GGA-PBEsol gives NbAl7 (P2/m) (remark: doubtful) an electronic DOS in a window of about ±0.2 eV centered on the Fermi energy of 0.502 states/eV per atom.

SCAN gives Sr2Au (I4/mcm) an electronic DOS in a window of about ±0.2 eV centered on the Fermi energy of 0.801 states/eV per atom.

HSEsol predicts that Ir₂TiGa (Fm3̄m, #225) has an electronic DOS in a window of about ±0.2 eV centered on the Fermi energy of 0.846 states/eV per atom and a Fermi velocity averaged over the Fermi surface of 2.674 10⁵ m/s.

HISS+SOC gives SnSiC (Cm, #8) an electronic DOS in a window of about ±0.2 eV centered on the Fermi energy of 0.210 states/eV per atom.

GGA-PBEsol predicts that Mo₂P₃ (P6̄m2, #187) ((0001)-plane biaxial strain: +2.25%) has an electronic DOS in a window of about ±0.2 eV centered on the Fermi energy of 0.211 states/eV per atom, an energy relative to the unstrained structure of 12.43 meV per atom and an average in-plane normal stress (+ tensile, − compressive) of 5.597 GPa.

HSE gives AuGeAs₂ (C2/m, #12) ((010)-plane biaxial strain: +1.5%) an electronic DOS in a window of about ±0.2 eV centered on the Fermi energy of 0.275 states/eV per atom, a Fermi velocity averaged over the Fermi surface of 10.01 10⁵ m/s, an energy relative to the unstrained structure of 4.147 meV per atom and an average in-plane normal stress (+ tensile, − compressive) of 2.079 GPa.

MS2 gives PbH4 (C2/c) (at 8 GPa) an electronic DOS in a window of about ±0.2 eV centered on the Fermi energy of 0.059 states/eV per atom.

DFT-LDA gives VS2 (P63mc) an electronic DOS in a window of about ±0.2 eV centered on the Fermi energy of 0.805 states/eV per atom and a max. atomic spin moment ms of 0.030 Bohr magnetons.

In experiments on MnCu4In (P63mc), the ordered moment is 4.5 μB (for Mn, at 22 K, by neutron diffraction). LDA+SOC gives MnCu₄In (F4̄3m, #216) an electronic DOS in a window of about ±0.2 eV centered on the Fermi energy of 0.358 states/eV per atom, a max. atomic spin moment ms of 3.653 Bohr magnetons and a maximum absolute local orbital moment of 0.013 Bohr magnetons.

r²SCAN gives Ta₂PtCu₃ (R3̄m, #166) (in the Ta₂PtAl₃ lattice) an electronic DOS in a window of about ±0.2 eV centered on the Fermi energy of 1.033 states/eV per atom.

r²SCAN+rVV10 gives HfRhCo4 (F-43m) (on the lattice of NbRhCo4) an electronic DOS in a window of about ±0.2 eV centered on the Fermi energy of 0.852 states/eV per atom, a spin polarization around the Fermi energy of -55.87 % and a max. atomic spin moment ms of 1.792 Bohr magnetons.

DFT-LDA predicts that Ru₂Ni₃Ag (P4/mmm, #123) has an electronic DOS in a window of about ±0.2 eV centered on the Fermi energy of 1.303 states/eV per atom.